DFT results

optPBE-vdW gives Pd12CuSn3 (P4/mmm, No. 123) (remark: doubtful: the average over energy may be far from the value at the Fermi level itself, and can even change the other way) a density of states within about 0.4 eV of the Fermi energy of 0.695 states/eV per atom. TM predicts that TiSe2 (Pnma, No. 62) has a calculated Eg of 0.00 eV. In the lab, TiSe2 (P-3m1) shows a band gap of 0.07 eV. PET-OMat-S (machine-learned potential) predicts that Sr2Ag2MgO2Se2 (I4/mmm, No. 139) has a Hill shear modulus of 37.64 GPa, a Hill Young's modulus EH of 94.89 GPa, a c11 of 126.1 GPa, a c12 of 63.12 GPa, a c13 of 37.28 GPa and a c33 of 86.82 GPa. r²SCAN predicts that Hf3FeRh2 (P4/mmm) (+2.4% biaxial strain in the (001) plane) has a net spin moment of 0.15 μB per atom. GGA-PBEsol gives Pt3Ni4Cu (I4/mmm, No. 139) (at 10 GPa) a lattice parameter along the a axis of 3.696 Å, a c-axis length of 13.95 Å, a density of 15.40 g/cm3, a nearest-neighbor distance averaged over all atoms of 2.526 Å, a distance from copper to the closest atom in its first coordination shell of 2.514 Å and a maximum distance from Cu to its first-shell neighbors of 2.613 Å. TASK gives Lu3ScGe4 (Cm, No. 8) (biaxially strained by +2% in the (010) plane) (remark: doubtful: the average over energy may be far from the value at the Fermi level itself, and can even change the other way) a density of states within about 0.2 eV of the Fermi energy of 0.367 states/eV per atom. r²SCAN predicts that PtAg5 (P-62m, No. 189) has a volume of 16.9 Å³/atom. HSEsol predicts that TiZn2Al5 (C2/m) (+2% biaxial strain in the (010) plane) has a calculated Eg of 0.00 eV.